Simulation summary

With PET-OMAD-S+D3(BJ) (machine-learned potential), we obtain for trigonal La3ScS6 [P3m1] an elastic constant C44 of 32.44 GPa, a Poisson's ratio (Hill average) of 0.386, a longitudinal speed of sound in a polycrystal of 4.278 km/s, a transverse speed of sound in a polycrystal of 1.841 km/s and an elastic Debye temperature of 217.3 K.

Calculations on hexagonal ZrWS4 [P-6m2] with rVV10 yield a volume of 20.4 Å³ per atom.

With DFT-PBEsol, we obtain for trigonal GeAl2ZrO6 [P-3m1] a shear modulus (Hill average) of 63.21 GPa, a Young's modulus (Hill average) of 165.8 GPa, an elastic constant C11 of 203.2 GPa, an elastic constant C12 of 103.8 GPa, an elastic constant C13 of 113.6 GPa and an elastic constant C33 of 260.0 GPa.

Calculations on monoclinic CdZn2HgSeTe3 [Cm] ((001)-plane biaxial strain: +1%) with PET-OMAD-S+D3(BJ) (machine-learned potential) yield a lowest optical phonon at the zone centre (negative if imaginary) of 19.58 cm⁻¹.

With PET-OMAD-S (machine-learned potential), we obtain for orthorhombic Hg3ZnSe2Te2 [Amm2] a formation energy of -0.23 eV per atom.

With r²SCAN0, we obtain for BeO [P42/mnm] (+1% uniaxial strain along [001]) a calculated smallest direct gap of 10.33 eV. In experiments on unstrained BeO (P63mc), the band gap is 10.6 eV.

Calculations on monoclinic In2Se [C2/m] (keeping the In2Te lattice) with PET-OMat-S (machine-learned potential) (remark: doubtful: it relaxed to a cell whose proportions differ from the given one's by over 8%) yield a lowest optical phonon at the zone centre (negative if imaginary) of 22.66 cm⁻¹.

Calculations on trigonal In2GaNSb2 [P3m1] ((11-20)-plane biaxial strain: +1.5%) with DFT-PBEsol yield an electron-phonon coupling constant λ of 0.522 and an electrons' mean free path at 300 K of 4.652 nm.

Calculations on rhombohedral ordered HgS0.25Se0.75 [R3m] with MACE-MPA-0 (machine-learned potential) yield a lowest optical phonon at the zone centre (negative if imaginary) of 18.74 cm⁻¹.

With DFT-PBEsol, we obtain for monoclinic Ni4CuAgAl6 [C2/m] a lowest optical phonon at the zone centre (negative if imaginary) of 64.51 cm⁻¹.

With DFT-r2SCAN, we obtain for trigonal CdZn2O3 [P3m1] (remark: without LO-TO splitting) a highest zone-center phonon frequency of 582 cm⁻¹.

With DFT-r2SCAN, we obtain for trigonal Ga2Al2AsSb3 [P3m1] ((11-20)-plane biaxial strain: +2%) a strain normal to the (11-20) plane of -1.053 %.

With DFT-HSE06, we obtain for orthorhombic Cd2HgS2Te [Imm2] a calculated band gap of 0.89 eV.

Calculations on hexagonal BaCuGa [P-6m2] with DFT-HSE06 yield a formation energy of -0.20 eV per atom.

With DFT-PBEsol, we obtain for rhombohedral Ge7S3Se4 [R3m] a shear modulus (Hill average) of 34.97 GPa, a Young's modulus (Hill average) of 85.16 GPa, an elastic constant C11 of 121.2 GPa, an elastic constant C12 of 27.32 GPa and an elastic constant C13 of 31.18 GPa.

Calculations on alpha-Pt2Si (under uniaxial strain of +2% in the [001] direction, other dimensions fixed) with DFT-r2SCAN yield a resistivity times mean free path, ρλ (in the basal plane) of 16.92 10⁻¹⁶ Ω m², a resistivity times mean free path, ρλ (along c) of 6.584 10⁻¹⁶ Ω m², an energy relative to the unstrained cell of 5.404 meV/atom and a uniaxial stress, positive in tension of 5.475 GPa.

With DFT-r2SCAN, we obtain for Zr3IrCuNiAl3 [P-6] a density of 7.444 g/cm³, a mean distance to the nearest neighbour of 2.608 Å, a lattice constant a of 6.991 Å, a lattice constant c of 3.526 Å and a mean distance from the Cu site to its 9 nearest neighbours of 2.743 Å.

With DFT (LDA), we obtain for Mg4La [I4/m] a formation energy of -0.05 eV per atom.

With DFT (LDA), we obtain for rhombohedral WSSe [R3m] (pressure: 6 GPa) a calculated band gap of 0.46 eV. Experiment gives WSSe (R3m) an optical gap of 1.84 eV (film, 1 layer, photoluminescence band centre).

With DFT-r2SCAN, we obtain for tetragonal KRbH2F4 [I422] a lowest optical phonon at the zone centre (negative if imaginary) of 78.87 cm⁻¹, a mean electronic relative permittivity of 1.899, a long-wavelength refractive index (mean over directions) of 1.378 and a birefringence (extraordinary less ordinary index) of -0.018.

Calculations on monoclinic MgOCl [C2/m] with r²SCAN+D3(BJ) yield a volume of 15.4 Å³ per atom.

With BLYP, we obtain for trigonal Sc3InY2N6 [P3m1] a calculated band gap of 0.51 eV.

With SCAN, we obtain for orthorhombic Co2PdNi3As3 [Amm2] (remark: doubtful: it includes the strain energy of another functional's geometry) an energy of mixing from CoNiAs and PdNiAs in the P-62m structure of -4.209 meV/atom.

With HSE06+D3(BJ), we obtain for trigonal HfNb3S6Te2 [P3m1] a density of states within about 0.4 eV of the Fermi level of 0.484 states/eV per atom.

Calculations on monoclinic BaSr4N2O2 [C2/m] with DFT-HSE06 yield a formation energy of -1.27 eV per atom.

Calculations on tetragonal K2SF4Cl2 [I4/m] with HSE03 yield a volume of 22.1 Å³ per atom.

Calculations on tolovkite (IrSbS) [P213] with DFT-PBEsol (remark: without LO-TO splitting) yield a highest zone-center phonon frequency of 356 cm⁻¹.

Calculations on Ruddlesden-Popper Rb3Cd2Cl7 with DFT-r2SCAN yield a volume of 30.1 Å³ per atom.

Calculations on hexagonal TiMo2SiC2 [P63/mmc] with DFT-r2SCAN (remark: doubtful) yield a resistivity at 300 K of 108.6 μΩ cm.

Calculations on trigonal MgCd3SeTe3 [P3m1] with DFT-r2SCAN yield a lowest optical phonon at the zone centre (negative if imaginary) of 24.91 cm⁻¹.

With DFT-HSE06, we obtain for tetragonal LuCoIrGe2 [I-4m2] (+1.5% biaxial (001) strain at constant perpendicular cell length) a density of states within about 0.2 eV of the Fermi level of 0.225 states/eV per atom, an energy relative to the unstrained cell of 7.937 meV/atom and a mean in-plane stress, positive in tension of 5.067 GPa.

Calculations on orthorhombic Al2GaBAs4 [Pmm2] with r²SCAN+rVV10 yield a mean electron effective mass of 0.21 electron masses.